Calculations on Na3Li(SO4)2·6H2O (space group R3c) with HSE06 yield a mean atomic volume of 10 Å3/atom.
In experiments on RbBr (Fm-3m), the volume is 40.65 Å³/atom (diffraction). With r2SCAN0, we obtain for rock-salt RbBr (space group Fm-3m) a mean atomic volume of 41 Å3/atom.
Experimentally, AlCl3 (C2/m) has a volume of 22.09 Å³/atom (diffraction). Calculations on AlCl3 (space group C2/m) with LDA yield a mean atomic volume of 21 Å3/atom.
When Ba5Nb4O15 (P-3m1) is measured, the volume is 14.28 Å³/atom (298 K, diffraction). With HSEsol, we obtain for hexagonal perovskite Ba5Nb4O15 a mean atomic volume of 14 Å3/atom.